Task: estimate the r²SCAN+rVV10 result for L12 Pt3Hf (space group Pm-3m, #221).
Answer: volume 15.9 Å³ per atom
As measured, Pt3Hf (P63/mmc) has a volume of 15.83 Å³/atom (diffraction).

Q: What does PBEsol give for Cu2Ni3Y (space group P6/mmm, #191)?
A: The calculated band gap is 0.00 eV.

Q: What does LDA give for rock-salt RbH (space group Fm-3m)?
A: The shear modulus (Hill average) is 10.13 GPa, the Young's modulus (Hill average) is 24.78 GPa, the elastic constant C11 is 35.52 GPa, the elastic constant C12 is 4.57 GPa, the elastic constant C44 is 7.58 GPa and the highest zone-centre vibration of the computed cell is 611.2 cm⁻¹.

Task: estimate the PET-MAD-S 1.6 (machine-learned potential) result for H4PbNCl3 (space group R3, #146).
Answer: elastic constant C44 7.76 GPa, Poisson's ratio (Hill average) 0.392, longitudinal speed of sound in a polycrystal 3.292 km/s, transverse speed of sound in a polycrystal 1.390 km/s and elastic Debye temperature 173.5 K